* rock-salt niobium carbide in Fm-3m, Ta incorporated on the Nb sublattice (Ta_{Nb}), 1 of 16 replaced: rev-vdW-DF2 electronic density of states near the Fermi level (within about 0.4 eV) 0.365 states/eV per atom
* ordered Hf0.8Zr0.2C in C2/m: PET-OMAD-S (machine-learned potential) (remark: without LO-TO splitting) top zone-centre optical mode 643 cm-1
* GeSi3 in Pmn21, (100) surface, 3.9 Å film, hydrogen-capped: GGA-PBE IP 5.59 eV
* BiK6S8Sb in Cm, Sr incorporated on the K sublattice (Sr_{K}) (site 1 of 4), doped with 8.33% strontium: GGA-PBE (remark: doubtful: the moment doesn't fit the electron count, so bands are partly filled on this k-mesh) theoretical maximum gap around the Fermi energy 1.327 eV, theoretical HOMO-LUMO gap 0.000 eV
* Sb2Se2Te in R-3m, 2D sheet, 1 monolayer: r2SCAN+D3(BJ) electron effective mass 0.12 m_0
* molybdenum ditelluride (MoTe2) in P21/m, In incorporated on the Mo sublattice (In_{Mo}) (site 1 of 2), doped with 25% indium: r2SCAN meta-GGA electronic density of states near the Fermi level (within about 0.4 eV) 0.456 states/eV per atom
* ordered In2Si1.5Ge0.5O7 in R-3m: r2SCAN0 (remark: doubtful: it includes the strain energy of another functional's geometry) ΔH_mix relative to In2Ge2O7 (Fd-3m) and In2Si2O7 (Fd-3m) -1.339 meV/atom
* NaLiGeTeO6 in R3: rSCAN theoretical E_gap 3.72 eV
* Li2CdGeO4 in Pmn21: GGA-PBE (remark: doubtful: it includes the strain energy of another functional's geometry) enthalpy of formation -1.74 eV/atom
* ordered Hf0.25Ti0.75O2 in C222, Cl incorporated on the O sublattice (Cl_{O}) (site 2 of 3), 1 of 24 replaced: DFT-LDA (remark: doubtful) cell spin magnetic moment 0.235 μ_B, largest atomic spin magnetic moment 0.037 μ_B
* AlSe2Te2V in Pm: PBE+D3(BJ) lattice parameter along the a axis 5.928 Å, length of lattice vector b 3.487 Å, lattice parameter c 6.618 Å, mass density 5.961 g cm⁻³, mean NN distance 2.549 Å, β (conventional cell) 90.86 °
* (001) ordered PdGe0.5Si0.5 surface in P21, 10.7 Å slab: GGA-PBE (remark: doubtful: the cells may differ in a second way, such as a distortion that only some of them made, so their differences needn't come from the stated change) electronic density of states near the Fermi level (within about 0.2 eV) 0.291 states/eV per atom
* Pt3S2Se4 in P-3m1, Cl incorporated on the Se sublattice (Cl_{Se}) (site 2 of 2), 1 of 16 replaced: revPBE electronic density of states near the Fermi level (within about 0.4 eV) 0.262 states/eV per atom
* N3Sc2Y in P2/m, neutral F at an interstitial site (F_{i}), vs. pure elements, 24 atoms/cell: PET-MAD-S 1.6 (machine-learned potential) energy of formation -1.39 eV
* rhombohedral graphite (C) in R-3m, N substituting for C, under -0.75% of biaxial strain in the (0001) plane, 1.56% N: GFN1-xTB (tight binding) theoretical HOMO-LUMO gap 0.000 eV
* Ge3Sn3N8 in C2: HSE06 hybrid DFT theoretical maximum gap around the Fermi energy 1.922 eV, theoretical HOMO-LUMO gap 1.922 eV
* PtNiSi2 in Pmc21, (010) surface, 11.7 Å film: optB88-vdW theoretical E_gap 0.00 eV
* ordered Cd0.5Zn0.5S0.5Se0.5 in R3m, neutral Zn vacancy (V_{Zn}), 28 atoms per supercell: GGA-PBEsol (remark: doubtful: the moment doesn't fit the electron count, so bands are partly filled on this k-mesh) theoretical maximum gap around the Fermi energy 1.161 eV, theoretical HOMO-LUMO gap 0.000 eV [measured: Cd0.5Zn0.5S0.5Se0.5 (wurtzite, P63mc): band gap = 2.43 eV (film, 300 K, optical transmission)]
* NaOH in Pbcm, neutral Li interstitial, 24-atom cell, from the pure elements: PBEsol+D3 energy of formation 1.41 eV
* (001) ordered Zr0.5Ti0.5O2 surface in P2/c, 10.3 Å slab: PET-MAD-S 1.6 (machine-learned potential) γ_surf 1.22 J m-2
* (001) Si6Ta2V surface in C222, 19.6 Å slab: PET-MAD-S 1.6 (machine-learned potential) γ_surf 2.37 J m-2
* (0001) β-germanium nitride surface, 7.8 Å slab: r2SCAN+D3(BJ) conduction band minimum below the vacuum level 5.15 eV
* W2Mo2S3Se5 in P3m1, Bi substituting for W (next to 6 Se), 1 in 6: DFT-LDA (remark: doubtful: it includes the strain energy of another functional's geometry) energy of substitution 5.37 eV
* Na2Au in I4/mcm, (100) surface, 11.1 Å film: r2SCAN+SOC (remark: doubtful) electronic density of states near the Fermi level (within about 0.2 eV) 0.338 states/eV per atom
* (110) BiInIr surface in F-43m, 11.4 Å slab: GGA-PBEsol work function Φ 4.38 eV
* CN2Nb2Ta in Amm2: r2SCAN meta-GGA theoretical E_gap 0.00 eV
* W2MoTe3Se3, sheet: HSE03 (remark: doubtful) IP 5.29 eV
* HfS8Sn3, 2D sheet: r2SCAN meta-GGA IP 6.96 eV
* 211 MAX phase AlCTi2, B incorporated on the C sublattice (B_{C}), 1 of 8 replaced: AM05 (remark: doubtful: it includes the strain energy of another functional's geometry) energy of substitution 1.53 eV
* ordered GeS1.5Se0.5, Te incorporated on the S sublattice (Te_{S}) (site 2 of 3) in a sheet, 1 of 18 replaced: GGA-PBE energy of substitution 0.60 eV
* CGe7 in P-3m1: GFN1-xTB (tight binding) electronic density of states near the Fermi level (within about 0.4 eV) 0.155 states/eV per atom, elastic constant C11 94.36 GPa, elastic constant C12 113.6 GPa, elastic constant C13 54.97 GPa, elastic constant C33 158.1 GPa, elastic constant C44 25.17 GPa
* MgCdTe2 in P-4m2, Se substituting for Te, 1 in 16: GGA-PBE energy of substitution -0.46 eV